Calculated properties

A (112̄0) slab of cadmium sulfide (CdS) [#194] (film thickness 3.8 Å) was studied in GGA-PBE, where its ionization potential (IP) equals 6.3 eV. Measurements on CdS (P63mc) find an ionisation energy of 7.26 eV (photoemission). Within RPBE, Ta substituting for Re in cubic ReO3 [Pm-3m] (1 in 8) (remark: doubtful: the k-mesh, or the interpolation on it, may be too coarse) is found to have a near-Fermi-level density of states (DOS, window half-width ≈ 0.4 eV) of 0.237 states/eV per atom. a (100)-oriented Ca₅Sr surface [#12] (film thickness 9.7 Å) was studied in GGA-PBE, where its near-Fermi-level density of states (DOS, window half-width ≈ 0.2 eV) equals 1.439 states/eV per atom. Within LDA, a sheet of TiPtSe2Te2 [Cm] (2 layers) is found to have a cleavage energy Ecl of 0.4 J/m^2.